When BaNi2As2 [I4/mmm] (at 20 GPa) is calculated with TPSS, the average DOS within approximately ±0.2 eV of the Fermi level is 0.540 states/eV per atom.
We ran WC on HfTiO4 [P21/c] and found that its electron effective mass is 0.95 m_0.
We ran PBEsol on cubic AlSb (-3% uniaxial strain along [001]) and found that its density is 4.278 g/cc, its mean distance to the closest neighbouring atom is 2.658 angstrom, its shortest Sb–neighbor distance in the first coordination shell is 2.658 angstrom, its maximum distance from Sb to its first-shell neighbors is 2.658 angstrom and its average strain perpendicular to the loading direction is 1.040 %. Experiment gives unstrained AlSb (F-43m) a density of 4.26 g/cm³ (300 K).
When BAlAsBi [R3m, no. 160] is calculated with PBEsol, the B0 is 73 GPa.
When ZrCuSiAs [P4/nmm] (-1% biaxial strain in the (001) plane) is calculated with r²SCAN, the (001) out-of-plane strain is 0.949 %.
We ran PET-OMAD-S (machine-learned potential) on ordered Si0.5Ge0.5 [P63mc, no. 186] (-4.5% biaxial strain in the (11-20) plane, other dimensions held) (remark: without LO-TO splitting) and found that its highest-frequency Γ mode without LO–TO splitting is 532 cm^-1. Experiment gives Si0.5Ge0.5 (diamond-type random alloy, Fd-3m) a highest zone-centre phonon of 490 cm⁻¹ (film, 300 K, Raman scattering).
We ran r²SCAN on AlW2Mo3 [Pm, no. 6] (+1% biaxial strain in the (100) plane) and found that its lattice parameter a is 2.714 angstrom, its cell length b is 4.492 angstrom, its unit cell dimension c is 7.781 angstrom, its density is 11.95 g/cc, its mean distance to the closest neighbouring atom is 2.709 angstrom and its shortest Mo–neighbor distance in the first coordination shell is 2.706 angstrom.
We ran PBE+D3(BJ) on ZrSSe [P-3m1, no. 164] and found that its density is 4.859 g/cc, its mean distance to the closest neighbouring atom is 2.621 angstrom, its lattice parameter a is 3.683 angstrom and its mean bond length between the Zr site and its 6 nearest neighbours is 2.621 angstrom.